| Compound | Symmetry | System | Theory | Calculated direct gap Eg,dir [eV] | experiment |
|---|---|---|---|---|---|
| Zn5HgS6 | P3m1 | on the lattice of Cd5HgS6 | PBE0@PBE | 2.094 | - |
| zinc blende ZnTe | - | biaxial ε∥ = +3%, (001) plane | HSE06@PBE | 1.931 | unstrained ZnTe (F-43m): band gap 2.26 eV |
| InGaAlN3 | P3m1 | +3.6% [0001] uniaxial strain, lateral dimensions fixed | HSE06@PBE | 1.256 | - |
| Ga2Al3P5 | I-4m2 | at 6 GPa | BLYP+D3(BJ) | 1.725 | - |